Simulation summary

| compound | symmetry | experiment | theory | calculated band gap [eV] |
|---|---|---|---|---|
| CsS3 | #2 | - | HSE06 | 2.51 |
| La3AsO6 | Cmc21 | - | HSE06 | 4.42 |
| Rb2UOS3 | #71 | - | r2SCAN+rVV10 | 0.92 |
| C17H23Cl2N3O2Zn | #1 | - | HSE06 | 3.83 |
| GdBiO3 | #148 | GdBiO3 (fluorite-type cubic, Fm-3m): band gap 2.25 eV (powder, UV-Vis diffuse reflectance) | HSE06 | 3.89 |
| Sr3P6O6N8 | P-3 | - | HSE06 | 6.01 |
| GdTiO3Cl | #12 | - | HSE06 | 4.94 |
| Cs2Rb3AuP2 | #194 | - | HSE06 | 0.87 |
| Cs2PtH4 | P42/mnm | - | HSE06 | 4.39 |
| pyrochlore yttrium ruthenate | - | - | GW (G₀W₀@HSE06) | 1.70 |
| Ba2RhTaO6 | #194 | - | HSE06 | 3.68 |
| Y8CTe3Se3 | #166 | - | HSE06 | 0.00 |
| Rb2Y2SnS6 | #12 | - | r2SCAN+rVV10 | 1.81 |
| CsZnPuTe3 | Cmcm | - | HSE06 | 1.68 |
| Cs2ZrW3O12 | #5 | CsZr0.5W1.5O6 (alloy, Fd-3m): band gap 3.5 eV (diffuse reflectance) | HSE06 | 4.40 |
| Mn2Sb3O5I3 | #2 | - | HSE06 | 2.77 |